First-principles data

According to DFT (LDA), SrMoO3 (Imma) (-1.6% biaxial strain in the (001) plane) has a computed band gap of 0.00 eV.
When N2 (Pa-3) is measured, the optical gap is 8.5 eV (film, 6 K, VUV absorption). According to RS-DDH, rhombohedral N (R$\bar{3}$c, #167) (at 0.5 gigapascals) (remark: doubtful: the pseudopotential, basis or grid may have caused an error) has a computed band gap of 13.38 eV.
At the HSE12 level, tetragonal Al$_{3}$B$_{2}$Sb$_{5}$ (I$\bar{4}$m2, #119) shows a computed band gap of 0.93 eV.
At the HSE06+D3(BJ) level, monoclinic ZrTiTe$_{4}$ (P2/m, #10) (-2% [001] uniaxial strain) shows a computed band gap of 0.00 eV.
At the DFT (r2SCAN) level, orthorhombic ScIn$_{2}$S$_{4}$ (Imma, #74) shows a computed band gap of 0.00 eV.
According to DFT (r2SCAN), trigonal GePtS$_{2}$Te$_{2}$ (P$\bar{3}$m1, #164) has a computed band gap of 0.00 eV.
According to PBEsol+DMFT, VPd3 (P63/mmc) has a computed band gap of 0.00 eV.
At the DFT (r2SCAN) level, rhombohedral Ti$_{2}$Mg$_{5}$ (R$\bar{3}$m, #166) shows a computed band gap of 0.00 eV.
In the lab, unstrained MgCu2O3 (Pmmn) shows a band gap of 1.0 eV. At the DFT (LDA) level, orthorhombic MgCu$_{2}$O$_{3}$ (Pmmn, #59) ([001]–[010] shear strain: +2.25%) shows a computed band gap of 0.00 eV.
According to hybrid DFT (HSE06), tetragonal Ba$_{2}$CuCd$_{4}$Al$_{3}$ (P$\bar{4}$m2, #115) has a computed band gap of 0.00 eV.
At the WC level, CaAgBi (P63mc) (at 2 GPa) shows a computed band gap of 0.00 eV.
At the hybrid DFT (HSE06) level, trigonal ZrSn$_{2}$PtS$_{8}$ (P3m1, #156) shows a computed band gap of 1.40 eV.
According to DFT (r2SCAN), hexagonal Sc$_{3}$TiO$_{2}$ (P6$_{3}$/mmc, #194) (at 6 gigapascals) has a computed band gap of 0.00 eV.
According to rev-vdW-DF2, rhombohedral CrAs$_{2}$Se$_{6}$ (R3, #146) (constrained to the CrP$_{2}$Se$_{6}$ lattice) has a computed band gap of 0.00 eV.
According to r²SCAN0, CuGa3As2Se2 (P-4m2) has a computed band gap of 1.95 eV.
At the DSH level, trigonal BaCuAlF$_{6}$ (P312, #149) (at 1.5 gigapascals) shows a computed band gap of 7.51 eV.
According to DFT (r2SCAN), cubic Pt$_{3}$O$_{4}$ (Pm$\bar{3}$n, #223) (-1% [001] uniaxial strain) has a computed band gap of 0.00 eV.
According to DFT (r2SCAN), hexagonal Sc$_{6}$ZnS$_{2}$ (P$\bar{6}$2m, #189) (P$\bar{6}$2m ordered phase, 0% dissimilar pairs) has a computed band gap of 0.00 eV.
At the DFT-PBEsol level, monoclinic YHfFe$_{2}$CGe$_{2}$ (Cm, #8) (at 2.5 gigapascals) shows a computed band gap of 0.00 eV.
At the DFT (r2SCAN) level, orthorhombic CoIr$_{2}$Ni$_{3}$GeSi$_{5}$ (Pmm2, #25) shows a computed band gap of 0.00 eV.
According to WC, In2Al2NAs3 (Cmmm) has a computed band gap of 0.00 eV.
At the hybrid DFT (HSE06) level, hR24-WB$_{3}$ shows a computed band gap of 0.00 eV.
When GeSe3 (amorphous) is measured, the optical gap is 2.12 eV (film, evaporated, annealed at 250 C, Tauc plot). At the SCAN level, monoclinic GeSe$_{3}$ (P2$_{1}$/m, #11) (remark: doubtful: the gap is so narrow that the bands may be crossed or inverted) shows a computed band gap of 0.05 eV.
At the hybrid DFT (HSE06) level, tetragonal AgCu$_{2}$GaTe$_{4}$ (I$\bar{4}$2m, #121) ((001) biaxial strain, ε = +2%) shows a computed band gap of 0.00 eV.